* Ti$_2$N$_2$Se (space group P6$_3$/mmc): DFT (LDA) E$_f$ -1.8 eV atom⁻¹
* In2AsP (space group Imma): PET-OMAD-S (machine-learned potential) volume per atom 21 Å³/atom
* Zr$_2$Au$_4$Ga$_3$ (space group C2/m): r²SCAN+SOC DOS near E$_F$ (about ±0.2 eV) 0.404 states/eV per atom
* NbGe (space group Immm), +0.75% [100] uniaxial strain: DFT-r2SCAN volume per atom 18 Å³/atom
* Fe$_2$IrAl$_3$ (space group P4/mmm): PET-OMat-S (machine-learned potential) E$_f$ -0.5 eV atom⁻¹
* Hf$_4$NbCN$_4$ (space group R3m): MACE-MPA-0 (machine-learned potential) (remark: without LO-TO splitting) highest optical phonon frequency at Γ 520 cm^-1
* In3AlAs2Sb2 (space group P-4m2), +3.6% uniaxial strain along [100], other dimensions held: DFT-HSE06 calculated direct gap E$_g$,dir 0.223 eV
* Cd$_5$Sn$_3$ (space group P4/mmm): optB88-vdW DOS near E$_F$ (about ±0.2 eV) 0.425 states/eV per atom
* AlMnNi2C (space group P4/mmm): DFT-PBEsol net magnetic moment μ 0.0 Bohr magnetons per atom
* Ti$_5$V$_2$ (space group R$\bar{3}$m): DFT-r2SCAN volume per atom 16 Å³/atom
* U$_2$PtC$_2$ (space group I4/mmm): DFT (LDA) volume per atom 15 Å³/atom
* La2CoCuO6 (space group R-3): DFT-PBEsol net magnetic moment μ 0.2 Bohr magnetons per atom
* CBr2OS (space group P21/c): HSE06+D3(BJ) calculated direct gap E$_g$,dir 3.845 eV, directionally averaged hole effective mass (harmonic mean) 2.886 m_0, shear modulus (VRH average) 4.68 GPa, VRH Young's modulus 11.80 GPa, isotropic Poisson ratio (VRH) 0.261
* Mo4Au3O12 (space group Im-3), +1% biaxial strain in the (001) plane: DFT-PBEsol volume per atom 12 Å³/atom
* HfFe$_6$Ir (space group P4/mmm): DFT-PBEsol volume per atom 13 Å³/atom
* Ba$_2$SrCaSe$_3$S (space group P1): SevenNet-l3i5 (machine-learned potential) shear modulus (VRH average) 20.08 GPa, VRH Young's modulus 51.57 GPa, max. Γ phonon freq. (computed cell) 188.1 cm^-1, energy relative to the Pm ordering 2.617 meV/atom, isotropic Poisson ratio (VRH) 0.284, polycrystalline longitudinal sound velocity 3.920 km s⁻¹
* AcLaTl$_2$Te$_3$Se (space group C2/m), Cm site ordering, fraction of unlike pairs = 42%: DFT-HSE06 calculated density 6.710 g/cc, average distance from each atom to its closest neighbor 3.230 Å, lattice constant a 16.20 Å, b lattice parameter 9.344 Å, length of lattice vector c 9.754 Å, β (conventional cell) 124.0 degrees
* C$_4$H$_{11}$NO$_2$Te (space group Pmn2$_1$), at a pressure of 6 GPa: HSE06+BSE index of refraction at 589 nm (excitons included) 2.021
* Zr3SSe3Te2 (space group P3m1), -1.2% biaxial strain in the (0001) plane: r²SCAN+D3(BJ) lattice constant a 3.775 Å, length of lattice vector c 19.16 Å, calculated density 5.602 g/cc, average distance from each atom to its closest neighbor 2.698 Å, shortest bond length from S to its first coordination sphere 2.574 Å, distance from S to its farthest first-shell neighbor 2.574 Å
* tantalum disulphide (space group P$\bar{6}$m2): rev-vdW-DF2 volume per atom 19 Å³/atom [expt.: TaS2 (Fmm2): volume 35.06 Å³/atom (diffraction)]
* UCo3 (space group R-3m), +4.5% biaxial strain in the (0001) plane: CHGNet 0.3.0 (machine-learned potential) energy relative to the unstrained structure 29.74 meV/atom, average in-plane stress (σ$_{xx}$ + σ$_{yy}$)/2 (tensile > 0) 7.370 GPa
* Ag6Cu (space group R-3): GFN1-xTB (tight binding) C44 15.88 GPa, isotropic Poisson ratio (VRH) 0.421, polycrystalline longitudinal sound velocity 3.795 km s⁻¹, v$_t$ (polycrystal) 1.405 km s⁻¹, θ$_D$ from elastic constants 180.2 K
* MoAl2SbO8 (space group Cmmm): DFT-r2SCAN (remark: not the ground state) E$_f$ -2.5 eV atom⁻¹
* Au$_6$Al (space group R$\bar{3}$), at a pressure of 10 GPa: DFT-PBEsol DOS near E$_F$ (about ±0.2 eV) 0.300 states/eV per atom